Calculated properties

Experiment gives bulk Si3N4 (γ, spinel, Fd-3m) a band gap of 5.05 eV (direct). PBEsol predicts that β-silicon nitride (0001) (7.3 Å slab) has a theoretical band gap Eg of 1.70 eV.

As measured, Zn0.75Cd0.25S (alloy, P63mc) has a band gap of 3.2 eV (film, optical absorption). HSE06@PBE gives ordered Zn0.75Cd0.25S [P-43m, No. 215] a theoretical band gap Eg of 2.95 eV.

PBE0 predicts that TiSiC2 [P-4m2] has a theoretical band gap Eg of 2.34 eV.

rev-vdW-DF2 predicts that Sc4InGa3N8 [P2/m] has a theoretical band gap Eg of 0.81 eV.

HSE06 gives CdAlCrS4 [Imma] a theoretical band gap Eg of 2.22 eV.

Experimentally, BaTiO3 (tetragonal, P4mm) has a band gap of 3.2 eV (approximate). GW (G₀W₀@PBE) predicts that rhombohedral barium titanate has a theoretical band gap Eg of 4.22 eV.

Experimentally, bulk SiO2 (amorphous, fused silica) has a band gap of 9.0 eV (298 K). PBE0@PBE gives the (110) surface of SiO2 [I-4] (6.3 Å film) a theoretical band gap Eg of 6.09 eV.

HSE06@PBE gives ordered SnS0.5Se1.5 [Pc, No. 7] a theoretical band gap Eg of 1.39 eV.

mBJ gives rock-salt magnesium sulfide a theoretical band gap Eg of 3.97 eV.

HSE06 gives Ga2Al4AsP2Sb3 [Pm, No. 6] a theoretical band gap Eg of 1.14 eV.

PBE predicts that BC8 germanium (110) (hydrogen-terminated film, 10.0 Å thick) has a theoretical band gap Eg of 0.00 eV.

HSE06@PBE predicts that CaBi2O6 [Pmn21, No. 31] has a theoretical band gap Eg of 1.26 eV.